Computed values

Calculations on hexagonal NbSSe (space group P6_3mc) with DFT-LDA (remark: doubtful: it includes the strain energy of another functional's geometry) yield a formation energy of -1.06 eV per atom. Calculations on the (0 1 0) face of orthorhombic NiPdGe2 (space group Pmc2_1) (6.0 Å thick film) with GGA-PBEsol yield a work function of 4.34 eV. Calculations on the (11-20) face of O3-CoNaO2 (space group R-3m) (5.8 Å thick film) with HSE yield an ionization potential of 4.94 eV. With PW91, we obtain for the (1 1 1) face of fluorite-type CoSi2 (15.3 Å thick film) (remark: doubtful: it includes the strain energy of another functional's geometry) a surface energy of 1.40 J/m². Calculations on the (1 1 0) face of bcc Mo (15.4 Å thick film) with GGA-PBE yield a density of states within about 0.2 eV of the Fermi level of 0.766 states/eV per atom. Calculations on a substitutional sulfur impurity at the chlorine site (next to 1 Mg and 2 Zn) in a sheet of ZnMg2Cl6 (1/18 substitution) with DFT-LDA yield a net spin moment of the cell of 1 μB and a largest spin moment on one atom of 0.692 μB. With DFT-LDA, we obtain for a substitutional indium impurity at the germanium site in orthorhombic HfGeO4 (space group Cmmm) (1/4 substitution) a substitution energy of 1.86 eV. Calculations on a (010)-oriented film of TiSi (ca. 9 Å thick, outermost silicon exchanged for copper) with DFT-LDA yield a work function of 4.17 eV. With PBE0@PBE, we obtain for the (11-20) surface of Sr2F3Cl (space group R3m) (6.3 Å film) an electron affinity of 0.83 eV. Calculations on F substituting for C in NbMo2CN2 (space group P3m1) (1 in 4) with r²SCAN yield a substitution energy of 0.38 eV. When GeSe (Pnma) is measured, the smallest direct gap is 1.52 eV (nanostructure, 4 layers, diffuse reflectance). With HSE06@PBE, we obtain for an ultrathin sheet of α-GeSe (3-layer) a theoretical smallest direct gap of 1.435 eV. Experiment gives FeOCl (Pmmn) a formation enthalpy of -408.4 kJ/mol (rhombic, 298 K). With optB88-vdW, we obtain for FeOCl (space group Pmmn) (remark: not the ground state) a formation energy of -1.21 eV per atom. With GGA-PBE, we obtain for the (10-10) face of hexagonal TlMo3Te3 (space group P6_3/m) (8.2 Å thick film) a work function of 3.63 eV. Calculations on cubic ordered Zn0.75Hg0.25Te (space group P-43m) with RPBE yield a shear modulus (Hill average) of 16.46 GPa, a Young's modulus (Hill average) of 43.14 GPa, an energy of mixing from HgTe and ZnTe in the F-43m structure of 7.687 meV/atom, a Poisson's ratio (Hill average) of 0.310, a longitudinal speed of sound in a polycrystal of 3.253 km/s and a transverse speed of sound in a polycrystal of 1.706 km/s. Calculations on a neutral C vacancy in Ti3AlC (space group Pm-3m) (35-atom cell, from the pure elements) with DFT-LDA (remark: doubtful: it includes the strain energy of another functional's geometry) yield a formation energy of 2.59 eV. With GGA-PBE, we obtain for the (0 0 1) face of monoclinic Al2Cu2Pt (space group C2/m) (13.4 Å thick film) a surface energy of 1.44 J/m².